{"formula": "PbPdCo2O4", "sg": "P2/m, #10", "case": "under uniaxial strain of -1.5% in the [010] direction", "xc": "DFT (PBEsol)", "computed band-gap energy [eV]": 0.0}
{"formula": "CdZn4S5", "sg": "R3m, #160", "xc": "DFT (PBEsol)", "directionally averaged hole effective mass (harmonic mean) [m₀]": 0.511}
{"formula": "Ge2N2O", "sg": "Cmc2_1, #36", "xc": "RPBE", "heat of formation [eV atom⁻¹]": -0.3}
{"formula": "Hg4Sb", "sg": "R-3m, #166", "xc": "WC", "D(E) averaged from about 0.2 eV below to about 0.2 eV above E_F [states/eV per atom]": 0.371}
{"formula": "Zn3As2", "sg": "Ia-3", "case": "+2% biaxial strain in the (001) plane, other dimensions held", "observed": "unstrained Zn3As2 (I41/acd): band gap = 1.0 eV", "xc": "B3LYP", "remark": "doubtful: the step to a band edge, which was taken from another method's bands, may not hold here", "computed lowest direct band-gap energy E_dir [eV]": 1.228}
{"formula": "Ga3AlN4", "sg": "Cm", "case": "Cm order with 42% unlike pairs", "observed": "Ga3AlN4 (alloy, P63mc): band gap = 3.95 eV (film, 106 nm, 300 K, spectroscopic ellipsometry)", "xc": "PBE0@PBE", "computed lowest direct band-gap energy E_dir [eV]": 4.000}
{"formula": "LuTaO4", "sg": "P-4m2, #115", "case": "under an applied pressure of 20 GPa", "xc": "HSE06@PBE", "computed band-gap energy [eV]": 4.4}
{"formula": "Ga3AlB2N6", "sg": "Cm, #8", "case": "under an applied pressure of 8 GPa", "xc": "DFT (PBEsol)", "lattice parameter along the a axis [Å]": 10.97, "cell length b [Å]": 2.939, "lattice constant c [Å]": 6.950, "crystal density [g/cm3]": 5.254, "mean nearest-neighbour (NN) spacing [Å]": 1.688, "shortest center-to-vertex distance in the N coordination polyhedron [Å]": 1.534}